Calculated properties

## aluminum gallium nitride AlGaN2 in P3m1, (11-20) facet, thickness t = 6.3 Å
PBE0@PBE results
E_vac − E_VBM: 7.2 eV

## yttrium scandium indium nitride YScInN3 in Imm2, (010) facet, thickness t = 7.0 Å
HSE03 results
E_vac − E_VBM: 4.3 eV

## β-Ga2O3 in C2/m, (100) surface, 17.9 Å film
PBE+D3(BJ) results
E_vac − E_VBM: 7.2 eV

## 2H-aluminium phosphide (10-10), thickness t = 13.5 Å
PBE results
E_vac − E_VBM: 5.7 eV

## titanium tungsten oxide TiWO5 in Pmn2_1, (100) facet, thickness t = 9.5 Å
PBE results
E_vac − E_VBM: 6.6 eV

## Cs6O2ICl in P-6m2, (11-20) surface, 16.2 Å film
SCAN results
E_vac − E_VBM: 2.3 eV

## antimonselite (antimony triselenide), 2D form, 1L
rVV10 results
E_vac − E_VBM: 5.4 eV
lab value: Sb2Se3 (orthorhombic, Pbnm setting, Pnma): ionisation energy 5.13 eV ((100) face, XPS valence band edge and secondary electron cut-off)

## Ga5As4Sb (100) in Imm2, thickness t = 8.2 Å
PBE0@PBE results
E_vac − E_VBM: 5.5 eV

## 4H-Ge in P63/mmc, (0001) surface, 6.7 Å film, hydrogen-capped
LAK results
E_vac − E_VBM: 4.8 eV

## TlGaSSe, V_Se[0] in a sheet, cell size N_atoms = 36
PBE results
remark: doubtful
E_vac − E_VBM: 5.5 eV

## HfSeS, 2D form
HSEsol results
E_vac − E_VBM: 6.4 eV

## zirconium titanate (010) in P2_1/m, thickness t = 5.8 Å
AM05 results
E_vac − E_VBM: 7.3 eV

## Ge2SbAuTe5 (11-20) in P3m1, thickness t = 4.2 Å
PBE results
E_vac − E_VBM: 4.3 eV

## 6H-CdI2 in P-3m1, sheet, 3 layers
PBE+D3(BJ) results
E_vac − E_VBM: 6.3 eV

## Ge2N2O (010) in Cmc2_1, thickness t = 8.8 Å
LDA results
E_vac − E_VBM: 6.8 eV

## gallium aluminum phosphide Ga2AlP3 in I-4m2, (100) facet, thickness t = 3.9 Å
PBEsol results
E_vac − E_VBM: 5.7 eV

## α-germanium monoselenide, 2D form, 2-layer stack
HSE06@PBE results
E_vac − E_VBM: 4.8 eV
lab value: GeSe (orthorhombic (GeS-type, Pnma)): ionisation energy 5.47 eV (photoemission)

## Ga2PAs in P3m1, (11-20) surface, 7.8 Å film
revPBE results
E_vac − E_VBM: 5.3 eV

## gallium aluminum phosphide GaAlP2 in R3m, (11-20) facet, thickness t = 5.8 Å
PBE results
E_vac − E_VBM: 5.6 eV

## WSeTe, 2D form
PW91 results
remark: doubtful
E_vac − E_VBM: 5.4 eV

## Sb4SSe3Te2 in Cm, 2D form, 1L
r2SCAN+rVV10 results
remark: doubtful
E_vac − E_VBM: 5.8 eV

## boron nitride in P-6m2, 2D form, 2-layer stack
HSE06@PBE results
remark: doubtful
E_vac − E_VBM: 6.7 eV

## MgSiO3, (100) film, about 10 Å thick (on the ordered crystal's own axes)
PBE results
E_vac − E_VBM: 6.5 eV

## 1T-tin(IV) selenide, 2D form, 3-layer stack
r2SCAN+rVV10 results
E_vac − E_VBM: 6.2 eV

## 4H-silicon carbide (10-10), 5.3-Å-thick slab passivated with hydrogen
r²SCAN results
E_vac − E_VBM: 5.3 eV

## SrPbCl4 in R-3m, (11-20) surface, 10.0 Å film
PBEsol results
E_vac − E_VBM: 6.9 eV

## wurtzite indium(III) phosphide (10-10), thickness t = 14.6 Å
PBE results
E_vac − E_VBM: 5.2 eV
lab value: InP (F-43m): ionisation energy 5.7 eV (sum of gap and electron affinity)

## magnesium zinc oxide MgZn3O4 in P3m1, (11-20) facet, thickness t = 4.9 Å
HSE06@PBE results
E_vac − E_VBM: 7.3 eV

## Cd4I3Br3Cl2, 2D form
LDA results
remark: doubtful
E_vac − E_VBM: 6.5 eV

## Sn3S2Se4 in C2/m, 2D form, 2-layer stack
PBE+D3(BJ) results
E_vac − E_VBM: 6.0 eV

## rubidium germanium chloride (100) in P2_1/m, thickness t = 16.4 Å
PBEsol results
E_vac − E_VBM: 5.8 eV

## rhombohedral LaAlO3 in R-3c, (11-20) surface, 8.0 Å film
r2SCAN+D4 results
E_vac − E_VBM: 6.4 eV